IrLiS2 (No. 164) | DFT-LDA | heat of formation: -0.9 eV/atom
Ag2SrSe2 (No. 15) | SevenNet-l3i5 (machine-learned potential) | heat of formation: -0.8 eV/atom
SnTi2Ca2O8 (No. 12) | DFT-LDA (remark: doubtful: it includes the strain energy of another functional's geometry) | heat of formation: -3.1 eV/atom
anti-ThCr2Si2-type BiGd2O2 | DFT (PBEsol) | heat of formation: -2.8 eV/atom
ZrPbAl2O6 (No. 146), R3 configuration, 50% heteroatomic pairs | DFT (PBEsol) | heat of formation: -2.7 eV/atom
FePt6Ag (P4/mmm) | rSCAN (remark: doubtful: it includes the strain energy of another functional's geometry) | heat of formation: -0.1 eV/atom
Sn2Pb3SeTe4 (No. 8) | r2SCAN meta-GGA | heat of formation: -0.4 eV/atom
MnCo5Ga6 (Cmmm) | r2SCAN meta-GGA (remark: doubtful) | heat of formation: -0.2 eV/atom
PtNiTa6 (No. 200) | HSE06 hybrid DFT | heat of formation: -0.3 eV/atom
CdZn4Sc6Si (No. 65) | HSE06 hybrid DFT | heat of formation: -0.4 eV/atom
GaIn5Sb5As (No. 156) | DFT (PBEsol) | heat of formation: -0.1 eV/atom
MoTa5Si2 (No. 115) | r2SCAN meta-GGA (remark: doubtful: it includes the strain energy of another functional's geometry) | heat of formation: -0.3 eV/atom
ScP (No. 194), NiAs-type input structure | RPA@r2SCAN | heat of formation: -1.5 eV/atom [lab value: ScP (Fm-3m): formation enthalpy = -343 kJ/mol (298 K, Knudsen effusion at 1767-2209 K)]
Ti6C (No. 162) | HSE06 hybrid DFT | heat of formation: -0.3 eV/atom
Nb2ZrCaO8 (No. 119) | rSCAN | heat of formation: -3.2 eV/atom
Na2CsAsO4 (No. 121) | r2SCAN meta-GGA | heat of formation: -1.8 eV/atom
Pt2ZrLaGe2 (No. 164) | DFT (PBEsol) | heat of formation: -1.1 eV/atom
Cu2ZnMgN (No. 123) | vdW-DF-cx (remark: doubtful: it includes the strain energy of another functional's geometry) | heat of formation: 0.2 eV/atom
GaAlHf6P (No. 174) | MS0 (remark: doubtful: it includes the strain energy of another functional's geometry) | heat of formation: -0.6 eV/atom
SnCrCs4Br12 (No. 166) | HSE06 hybrid DFT (remark: doubtful: it includes the strain energy of another functional's geometry) | heat of formation: -1.4 eV/atom
Hg2PdRb2Cl8 (No. 12) | HSE06 hybrid DFT | heat of formation: -1.2 eV/atom
Cu6CaGe2 (No. 123) | DFT (PBEsol) | heat of formation: -0.2 eV/atom
MgCrH6 (R-3) | HSE06 hybrid DFT (remark: doubtful: it includes the strain energy of another functional's geometry) | heat of formation: 0.3 eV/atom
Zn4RbP3 (No. 166) | DFT (PBEsol) | heat of formation: -0.3 eV/atom